MgIrCuAl (space group F-43m)
functional: WC
calculated band gap Eg: 0.00 eV

monoclinic Ta2V2AlSn (space group C2/m)
functional: optB86b-vdW
calculated band gap Eg: 0.00 eV

tetragonal Au2In3Ag (space group P-4m2)
functional: HISS
calculated band gap Eg: 0.00 eV

trigonal Sc3SbBi2 (space group P-3m1)
functional: HSE03+SOC
calculated band gap Eg: 0.00 eV

tetragonal Ag2CuTaTe4 (space group P-42m)
functional: HSE06 hybrid DFT
calculated band gap Eg: 1.84 eV

monoclinic PtS2Cl2 (space group C2/m)
functional: LAK
calculated band gap Eg: 1.02 eV

monoclinic InGaAl4P2As4 (space group Cm), at the lattice parameters of InGaAl4P2Sb4
functional: HSE06 hybrid DFT
calculated band gap Eg: 1.23 eV

trigonal Ga2B4As3Sb3 (space group P3m1)
functional: DFT-LDA
calculated band gap Eg: 0.23 eV

tetragonal magnesium boron nitride (space group P4/mmm), under biaxial strain of +1% in the (001) plane
functional: TPSSh
calculated band gap Eg: 0.80 eV

orthorhombic MgLuNO (space group Pmc21), at the lattice parameters of MgLaNO
functional: GGA-PBEsol
calculated band gap Eg: 1.46 eV

AgRhSnS4 (space group Imma)
functional: r2SCAN meta-GGA
calculated band gap Eg: 0.88 eV

rhombohedral gallium(II) sulfide (space group R3m), under biaxial strain of +3% in the (0001) plane
functional: r2SCAN+D4
calculated band gap Eg: 1.50 eV
experiment: GaS (3-layer polytype, R3m): band gap 2.53 eV (nanostructure, optical)

tetragonal LaAuOS (space group P4/nmm)
functional: GW (G0W0@HSE06)
calculated band gap Eg: 1.46 eV

TiVZn4 (space group P4/mmm)
functional: HSEsol+SOC
calculated band gap Eg: 0.00 eV

Ag2LuBiTe4 (space group P2/m)
functional: HLE16
calculated band gap Eg: 0.65 eV

orthorhombic tin disulfide (space group Pbcn)
functional: HSE06 hybrid DFT
calculated band gap Eg: 0.00 eV
experiment: SnS2 (P-3m1): band gap 2.31 eV

orthorhombic In3AlSbAs3 (space group Amm2)
functional: HSE12
calculated band gap Eg: 0.89 eV

orthorhombic ZrRuAl (space group Cmcm)
functional: GGA-PBEsol
calculated band gap Eg: 0.00 eV

rhombohedral ordered GaAs0.8Sb0.2 (space group R3m)
functional: HSE06 hybrid DFT
calculated band gap Eg: 0.41 eV

Lu2CuO4 (space group Cmce), on the lattice of La2CuO4
functional: HSE06 hybrid DFT
calculated band gap Eg: 0.00 eV

cubic ZrO2 (space group Fm-3m)
functional: r2SCAN meta-GGA
calculated band gap Eg: 3.87 eV
experiment: band gap 5.8 eV (cubic fluorite, indirect)

tetragonal Pt3Pd (space group I4/mmm), under biaxial strain of +3% in the (001) plane
functional: r2SCAN meta-GGA
calculated band gap Eg: 0.00 eV

LiAgPb2I6 (space group R3)
functional: TASK
calculated band gap Eg: 3.50 eV

tetragonal ScHf2Cu3 (space group P4/mmm)
functional: TM
remark: doubtful: the cell isn't fully relaxed
calculated band gap Eg: 0.00 eV